First-principles data

When SbF3 (Ama2) is measured, the formation enthalpy is -915.5 kJ/mol (orthorhombic, 298 K). When SbF$_{3}$ (space group Ama2) is calculated with r²SCAN, the E$_{f}$ is -2.5 eV/atom. When CuNiMn2O6 (space group R3) is calculated with r2SCAN+U, the E$_{f}$ is -1.5 eV/atom. When CuThNSe (space group P4/nmm) is calculated with r²SCAN, the E$_{f}$ is -1.5 eV/atom. We ran r2SCAN+rVV10 on BaGeP$_{2}$S$_{6}$ (space group P2$_{1}$) and found that its E$_{f}$ is -0.8 eV/atom. When NaBiTi$_{2}$O$_{6}$ (space group Pmc2$_{1}$) is calculated with r²SCAN, the E$_{f}$ is -2.7 eV/atom. We ran HSE on CsCl-type CsAu and found that its E$_{f}$ is -0.3 eV/atom. When Li$_{2}$Th(CN$_{2}$)$_{3}$ (space group P3$_{1}$12) is calculated with r²SCAN, the E$_{f}$ is -0.7 eV/atom. We ran r2SCAN+D4 on GaAsCl$_{8}$ (space group F$\bar{4}$3m) and found that its E$_{f}$ is -0.9 eV/atom. When GeBrCl$_{4}$ (space group P$\bar{3}$) is calculated with r2SCAN+rVV10, the E$_{f}$ is -0.9 eV/atom. When K2PtCl6 (Fm-3m) is measured, the formation enthalpy is -1239 kJ/mol, or -1.427 eV/atom (298 K). We ran r2SCAN+rVV10 on antifluorite potassium hexachloroplatinate (space group Fm-3m, no. 225) and found that its E$_{f}$ is -1.5 eV/atom. We ran r²SCAN on SrTc2P2 (space group I4/mmm) and found that its E$_{f}$ is -0.8 eV/atom. When Pt$_{3}$Ge (space group I4/mcm) is calculated with r²SCAN, the E$_{f}$ is -0.3 eV/atom. When RbTaOCl4 (space group P2/c) is calculated with r2SCAN+rVV10, the E$_{f}$ is -2.2 eV/atom. As measured, PtSi (Pnma) has a formation enthalpy of -120 kJ/mol (298.15 K). When orthorhombic PtSi (space group Pnma) is calculated with r²SCAN, the E$_{f}$ is -0.7 eV/atom. When BaCdGeS4 (space group I-4) is calculated with r²SCAN, the E$_{f}$ is -1.2 eV/atom. We ran r²SCAN on Ba2AgTeO6 (space group I4/m) and found that its E$_{f}$ is -1.9 eV/atom.